First-principles data

Within AM05, ZrTi2V2N5 in Immm, No. 71 is found to have a formation energy per atom of -1.70 eV per atom.
Sn2Si3CGe4 in Cm was studied in GGA-PBE, where its formation energy per atom equals 0.25 eV per atom.
Within SevenNet-0 (machine-learned potential), YTaSe5S in Pm (remark: doubtful: it includes the strain energy of another functional's geometry) is found to have a formation energy per atom of -0.88 eV per atom.
A sheet of BiSbSe3 was studied in PBEsol+D3(BJ) (remark: doubtful: it includes the strain energy of another functional's geometry), where its formation energy per atom equals -0.17 eV per atom.
Within GGA-PBEsol, ordered NaTa0.5Nb0.5O3 in R3, No. 146 is found to have a formation energy per atom of -2.63 eV per atom.
Within GGA-PBEsol, ordered Na0.5Li0.5YSe2 in C2/m, No. 12 is found to have a formation energy per atom of -1.72 eV per atom.
ordered Ba1.5Sr0.5HgBi2 in Cm, No. 8 was studied in GGA-PBEsol, where its formation energy per atom equals -0.75 eV per atom.
SnSeS in Imma, No. 74 was studied in LDA (remark: doubtful: it includes the strain energy of another functional's geometry), where its formation energy per atom equals -0.38 eV per atom.
Within r2SCAN+rVV10, TaW2Mo in C2/c (remark: doubtful: it includes the strain energy of another functional's geometry) is found to have a formation energy per atom of -0.07 eV per atom.
Within MACE-MPA-0 (machine-learned potential), Fe2CoNi in P4/mmm, No. 123 is found to have a formation energy per atom of 0.00 eV per atom.
When ZnTe (F-43m) is measured, the formation enthalpy is -117.57 kJ/mol. wurtzite ZnTe in P63mc was studied in PET-MAD-S 1.6 (machine-learned potential), where its formation energy per atom equals -0.59 eV per atom.
ordered Si0.5Ge0.5 in Cm, No. 8 was studied in GGA-PBEsol, where its formation energy per atom equals 0.02 eV per atom.
Within PET-OMat-S (machine-learned potential), In2GaP2As in Imm2, No. 44 is found to have a formation energy per atom of -0.28 eV per atom.
NbW in Cmmm was studied in PET-OMAD-S (machine-learned potential), where its formation energy per atom equals -0.02 eV per atom.
Within PET-OMat-S (machine-learned potential), ordered In0.5Ga0.25Al0.25Sb in Pmm2, No. 25 is found to have a formation energy per atom of -0.11 eV per atom.
Cs2LiSbIBr5 in Cm was studied in PET-OMat-S (machine-learned potential), where its formation energy per atom equals -1.35 eV per atom.
Within PBE+D3(BJ), In4Se3S in Cm is found to have a formation energy per atom of -0.50 eV per atom.
Within MACE-MPA-0 (machine-learned potential), Cd2Ni5Zn5 in P-3m1, No. 164 is found to have a formation energy per atom of -0.02 eV per atom.
MnFeNi in P3m1, No. 156 was studied in MACE-MPA-0 (machine-learned potential), where its formation energy per atom equals 0.07 eV per atom.
ordered PbZr0.5Ti0.5O3 in P4/mmm, No. 123 was studied in LDA (remark: doubtful: it includes the strain energy of another functional's geometry), where its formation energy per atom equals -2.67 eV per atom.
BaCdAsF in P4/nmm, No. 129 was studied in GGA-PBEsol, where its formation energy per atom equals -1.89 eV per atom.
YSc4AlIn2N8 in Pm was studied in GGA-PBEsol, where its formation energy per atom equals -1.32 eV per atom.
Within TPSS, a two-dimensional structure of rhombohedral InSe (layer count 1) (remark: doubtful: it includes the strain energy of another functional's geometry) is found to have a formation energy per atom of -0.52 eV per atom.
Within GGA-PBE, MnV3Fe4Co4Si4 in P-43m is found to have a formation energy per atom of -0.47 eV per atom.
PtNiSi in I-4m2 was studied in PET-OMat-S (machine-learned potential), where its formation energy per atom equals -0.60 eV per atom.
Within revPBE, CSi2 in Cm, No. 8 (remark: doubtful: it includes the strain energy of another functional's geometry) is found to have a formation energy per atom of 0.23 eV per atom.
Within GGA-PBE, Ni2HgSi in P4/mmm, No. 123 is found to have a formation energy per atom of -0.19 eV per atom.
ordered Mg0.5Zn0.5Sn0.5Ge0.5O3 in R3, No. 146 was studied in GGA-PBEsol, where its formation energy per atom equals -1.90 eV per atom.
Within PET-OMat-S+D3(BJ) (machine-learned potential), Cs5Sr2Sb3 in I4/mmm, No. 139 is found to have a formation energy per atom of -0.59 eV per atom.
Within GGA-PBE, Ru2NiCu in R-3m, No. 166 (remark: doubtful: it includes the strain energy of another functional's geometry) is found to have a formation energy per atom of 0.23 eV per atom.
Measurements on YCu (Pm-3m) find a formation enthalpy of -39 kJ/mol. YCu in Pm-3m was studied in LDA (remark: doubtful: it includes the strain energy of another functional's geometry), where its formation energy per atom equals -0.23 eV per atom.
YSc2Al3N6 in Cm, No. 8 was studied in MACE-MPA-0 (machine-learned potential), where its formation energy per atom equals -1.38 eV per atom.